PBEsol run on ZrTiSi4 in F222, (1 1 0) surface, thickness t = 4.3 Å finished: WF = 3.73 eV
r²SCAN run on Sn2S3Se, neutral Se antisite on the S site (site 1 of 3) in a sheet, 36 atoms per supercell finished: distance between the outermost atomic planes = 3.263 Å, average outward displacement of the defect's nearest neighbors = 0.006 Å, largest atomic shift in the host crystal = 0.033 Å
PBEsol run on PdSb2 in Pa-3, (001) surface, 6.5 Å film finished: surface energy = 0.75 J m-2
LDA run on Te in C2 finished: volume = 31.4 Å3/atom; vs lab value: Te (P3221): volume 33.77 Å³/atom (diffraction)
PBEsol run on Ga3Al5Sb2As6 in Cm finished: calculated VBM–CBM gap = 0.65 eV
PBE run on Zn2CdO3 in Cmc21 finished: cell length a = 10.23 Å, lattice constant b = 5.902 Å, cell length c = 5.425 Å, calculated density = 5.902 g/cm^3, mean NN distance = 2.034 Å, separation of the closest pair of atoms = 1.996 Å
PBE0 run on baddeleyite TiO2, Hf substitutional on Ti, 1 in every 8 substituted finished: calculated largest Eg near the Fermi energy = 4.623 eV, calculated energy separation between the highest filled and lowest empty states = 4.623 eV; vs lab value: TiO2 (TiO2(B)): band gap 3.0 eV (n-type)
PBEsol run on Ni3Ga, (111) film, about 8 Å thick (remark: doubtful) finished: magnetic moment per atom = 0.19 Bohr magnetons per atom
PBE+D3(BJ) run on InS in P63/mmc, sheet, 4L finished: ionisation energy = 5.91 eV
PBE run on WTiSi2 in P-6m2, (0 1 0) surface, thickness t = 4.5 Å finished: surface energy = 2.07 J m-2
rev-vdW-DF2 run on SnSi4C5 in P3m1, neutral native Sn interstitial, 30 atoms per supercell finished: calculated largest Eg near the Fermi energy = 0.429 eV, calculated energy separation between the highest filled and lowest empty states = 0.429 eV
rSCAN run on NaCuSe in P4/nmm, neutral Se vacancy defect, vs. pure elements, 24 atoms/cell (remark: doubtful: it includes the strain energy of another functional's geometry) finished: defect formation energy = 2.78 eV